First-principles data

Compound & Space group & System & experimental value & Functional & Remark & Result \\
\hline
Al7P4As3 & Cm & - & - & PBEsol & - & theoretical widest gap near the Fermi level 1.302 eV; theoretical gap between filled and empty levels 1.302 eV \\
Sn3O4 & Pbam & neutral O vacancy (site 2 of 2), 42-atom cell & Sn3O4 (phase not stated): optical gap 2.62 eV (hydrothermally grown microspheres) & r²SCAN & - & theoretical widest gap near the Fermi level 1.018 eV; theoretical gap between filled and empty levels 1.018 eV \\
Ca$_{5}$CoO$_{6}$ & C2/m & - & - & PBEsol & doubtful: two programs disagree under PBEsol & theoretical widest gap near the Fermi level 0.971 eV; theoretical gap between filled and empty levels 0.207 eV \\
PbCdI4 & C2/m & - & - & LDA & - & theoretical widest gap near the Fermi level 1.788 eV; theoretical gap between filled and empty levels 1.788 eV \\
rhombohedral UCaO$_{4}$ & - & neutral uranium vacancy defect (Vac$_\text{U}$), supercell size: 24 atoms & - & M06-SX & doubtful & theoretical widest gap near the Fermi level 1.028 eV \\
HfSn$_{3}$S$_{4}$Se$_{4}$ & P1 & chlorine-on-sulfur substitution (Cl$_\text{S}$) (site 1 of 3), 1/12 substitution & - & LDA & - & theoretical widest gap near the Fermi level 0.259 eV; theoretical gap between filled and empty levels 0.000 eV \\
calcium magnesium nitride & P-3m1 & selenium-on-nitrogen substitution (Se$_\text{N}$), 1/12 substitution & undoped CaMg2N2 (trigonal P-3m1): band gap 3.2 eV (powder, 300 K, diffuse reflectance) & HSE06 & - & theoretical widest gap near the Fermi level 2.908 eV; theoretical gap between filled and empty levels 0.000 eV \\
Co$_{2}$AsO$_{4}$Cl & P2$_{1}$/m & - & - & HISS & - & theoretical widest gap near the Fermi level 5.465 eV; theoretical gap between filled and empty levels 5.465 eV; largest spin moment on one atom 2.699 μB \\
wurtz-stannite MgCu$_{2}$SiSe$_{4}$ & - & - & - & LDA & - & theoretical widest gap near the Fermi level 0.771 eV; theoretical gap between filled and empty levels 0.771 eV \\
Cd$_{5}$HgS$_{4}$Te$_{2}$ & P1 & - & - & HSE06 & - & theoretical widest gap near the Fermi level 0.810 eV; theoretical gap between filled and empty levels 0.810 eV \\
YInI$_{6}$ & - & neutral yttrium antisite on the indium site (Y$_\text{In}$) in a sheet, supercell size: 32 atoms & - & HSE06 & - & theoretical widest gap near the Fermi level 2.838 eV; theoretical gap between filled and empty levels 2.838 eV \\
Rb$_{2}$CaBr$_{4}$ & C2/m & sulfur-on-bromine substitution (S$_\text{Br}$) (next to 2 Ca), 1/20 substitution & - & r2SCANh & - & theoretical widest gap near the Fermi level 2.895 eV; theoretical gap between filled and empty levels 2.342 eV; net spin moment of the cell 1 μB; largest spin moment on one atom 0.521 μB \\
HFeO$_{2}$ & P1 & neutral oxygen vacancy defect (Vac$_\text{O}$) (site 3 of 4), supercell size: 32 atoms & - & HISS & - & theoretical widest gap near the Fermi level 4.383 eV; theoretical gap between filled and empty levels 4.383 eV; net spin moment of the cell 0.000 μB; largest spin moment on one atom 4.197 μB \\
TiSi$_{7}$C$_{8}$ & Cm & neutral carbon vacancy defect (Vac$_\text{C}$) (site 4 of 8), supercell size: 32 atoms & - & HSE06 & - & theoretical widest gap near the Fermi level 1.324 eV; theoretical gap between filled and empty levels 0.000 eV \\
Ba$_{2}$AgO$_{6}$I & R-3 & - & - & DSH & - & theoretical widest gap near the Fermi level 3.169 eV; theoretical gap between filled and empty levels 3.169 eV \\
monoclinic scandium oxide & - & - & Sc2O3 (Ia-3): band gap 6.0 eV (approximate) & MN15 & - & theoretical widest gap near the Fermi level 7.101 eV; theoretical gap between filled and empty levels 7.101 eV \\
ordered Sn$_{0.4}$Ge$_{0.2}$Si$_{0.4}$ & P1 & gallium-on-tin substitution (Ga$_\text{Sn}$) (site 2 of 4), 1/12 substitution & - & HSE06 & - & theoretical widest gap near the Fermi level 0.645 eV; theoretical gap between filled and empty levels 0.000 eV \\
Na2CaZn2O4 & C2/m & neutral Zn interstitial, 27-atom cell & - & HISS & - & theoretical widest gap near the Fermi level 2.750 eV; theoretical gap between filled and empty levels 2.750 eV \\
MgCd$_{3}$Zn$_{2}$O$_{6}$ & R3 & - & - & PBE0 & - & theoretical widest gap near the Fermi level 2.471 eV; theoretical gap between filled and empty levels 2.471 eV \\
ordered In$_{0.5}$Ga$_{0.5}$N & R3m & neutral indium antisite on the gallium site (In$_\text{Ga}$), supercell size: 28 atoms & In0.5Ga0.5N (alloy, wurtzite, P63mc): band gap 1.75 eV (film, 295 K, optical absorption) & r²SCAN & - & theoretical widest gap near the Fermi level 0.503 eV; theoretical gap between filled and empty levels 0.503 eV \\
zinc silicate-II & - & chromium-on-silicon substitution (Cr$_\text{Si}$), 1/4 substitution & undoped Zn2SiO4 (willemite, R-3): band gap 5.4 eV & r2SCAN+rVV10 & - & theoretical widest gap near the Fermi level 1.726 eV; theoretical gap between filled and empty levels 1.726 eV \\
TiS$_{2}$I$_{2}$ & - & hafnium-on-titanium substitution (Hf$_\text{Ti}$) in a sheet, 1/8 substitution & - & TASK & - & theoretical widest gap near the Fermi level 1.362 eV; theoretical gap between filled and empty levels 1.362 eV \\
ordered Ga$_{0.75}$Al$_{0.25}$P & I-42m & - & - & HSE06 & - & theoretical widest gap near the Fermi level 2.296 eV; theoretical gap between filled and empty levels 2.296 eV \\
ordered CuI$_{0.75}$Cl$_{0.25}$ & P-43m & - & - & GFN1-xTB (tight binding) & - & theoretical widest gap near the Fermi level 2.309 eV; theoretical gap between filled and empty levels 2.309 eV \\